{"compound": "Ta2W2S4Te3Se", "system": "sheet", "method": "LDA", "electronic DOS in a window of about ±0.2 eV centered on the Fermi energy [states/eV per atom]": 0.631}
{"compound": "Se", "space_group": "Pm-3m", "method": "LDA", "electronic DOS in a window of about ±0.2 eV centered on the Fermi energy [states/eV per atom]": 0.485, "average Fermi velocity [10⁵ m/s]": 16.16}
{"compound": "HfZr2VN4", "space_group": "P4mm", "method": "PBE", "electronic DOS in a window of about ±0.2 eV centered on the Fermi energy [states/eV per atom]": 0.495, "near-E_F spin polarization [%]": 31.83, "highest spin moment of any atom [μB]": 1.540}
{"compound": "La2TiCoO6", "space_group": "Fm-3m", "system": "at p = 16 GPa", "method": "WC", "electronic DOS in a window of about ±0.2 eV centered on the Fermi energy [states/eV per atom]": 0.216, "near-E_F spin polarization [%]": 96.98, "highest spin moment of any atom [μB]": 0.863, "experiment": "La2TiCoO6 (P21/c) at ambient pressure: ordered moment 2.88 μB (for Co, 1.5 K, neutron powder diffraction)"}